DFT results

NpCuSbO (#129); r²SCAN; net spin moment: 0.87 μB per atom
ordered Hg0.5Zn0.5Se (#186); r²SCAN; cell volume per atom: 26.0 A^3/atom
Cs4BeAs2 (R-3m); WC (remark: doubtful: it includes the strain energy of another functional's geometry); formation enthalpy: -0.42 eV/atom
MgAl2Se4 (Aem2); r²SCAN; calculated band gap: 2.76 eV
V-Cu compound VCu3 (#225); PBEsol+SOC; electronic DOS in a window of about ±0.2 eV centered on the Fermi energy: 0.553 states/eV per atom
ReWZr2S8 (rhenium tungsten zirconium sulfide) (#156); MS2; electronic DOS in a window of about ±0.4 eV centered on the Fermi energy: 0.356 states/eV per atom
TaW3S5Te3 (#6); HSE06+D3(BJ); calculated band gap: 0.00 eV
Ba-Au-Zn-Ga compound BaAuZn2Ga (#107); v2-sregTM; electronic DOS in a window of about ±0.2 eV centered on the Fermi energy: 0.549 states/eV per atom
Ti-Co-Al compound Ti3Co5Al4 (#25), +4.5% equibiaxial strain in (010); AM05; net spin moment: 0.01 μB per atom
ordered Zr0.25Ti0.75Se3 (#8); HSE06+D3; cell volume per atom: 22.3 A^3/atom
Li-Nb-Ir-Al compound LiNbIrAl (#111), -1.6% equibiaxial strain in (100); PBEsol; cell volume per atom: 14.3 A^3/atom
CH5NO2 (Pc); HSE06+D3; cell length b: 4.629 Å; c-axis lattice parameter: 8.979 Å; D_calc: 1.350 g/cm3; mean nearest-neighbour distance: 1.099 Å; β (conventional cell): 89.56 deg; shortest C nearest-neighbour distance: 1.104 Å; vs experiment: a = 3.775, b = 4.674, c = 9.095 Å (single crystal, 200 K, single-crystal X-ray diffraction, on the paper's own axes)
CdZnS2 (Pna21); PBEsol+D3(BJ); calculated band gap: 1.40 eV
Fe-Mg-Al-Ga compound FeMg2Al3Ga3 (#189); MACE-MPA-0 (machine-learned potential); elastic constant C11: 13.30 GPa; elastic constant C12: 113.9 GPa; elastic constant C13: 29.53 GPa; elastic constant C33: 68.73 GPa; elastic constant C44: -5.50 GPa
CsSiN (P4/nmm); LDA; direction-averaged hole mass mh (harmonic mean): 1.960 m0
Mn-Ir-Pt-Sn compound Mn4Ir3PtSn4 (#215), uudd state; HSE06; calculated band gap: 0.00 eV
Hf2ZrVN4 (hafnium zirconium vanadium nitride) (#47), same cell size and shape as Hf2ZrTiN4; optB86b-vdW; net spin moment: 0.00 μB per atom
AgNaVF6 (silver sodium vanadium fluoride) (#216); PBEsol; calculated band gap: 0.00 eV
Zr3Zn4Si2 (zirconium zinc silicide) (#189); PET-OMAD-S (machine-learned potential); cell volume per atom: 16.1 A^3/atom
Mn2Zr2CSi2 (#139); PBEsol; cell parameter a: 3.763 Å; c-axis lattice parameter: 13.44 Å; D_calc: 6.292 g/cm3; mean nearest-neighbour distance: 2.175 Å
Sr-Rh-Ag compound Sr4RhAg3 (#166); vdW-DF-C09; formation enthalpy: -0.28 eV/atom
ZnTiH6 (zinc titanium hydride) (#225); r²SCAN (remark: doubtful: the cell is unstable against strain in DFT); polycrystalline shear modulus in the Voigt-Reuss-Hill approximation: 23.93 GPa; Young's modulus E in the Hill approximation: 62.80 GPa; elastic constant C11: 123.9 GPa; elastic constant C12: 21.63 GPa; elastic constant C44: 13.60 GPa; VRH Poisson's ratio: 0.312
C2Cl4N3P (Cmcm), -2% uniaxial strain along [001]; rVV10 (remark: doubtful); electron effective mass: 3.15 m0
Au-Li compound Au4Li3 (#71); PBEsol (remark: without LO-TO splitting); highest optical phonon frequency at Γ: 376 cm^-1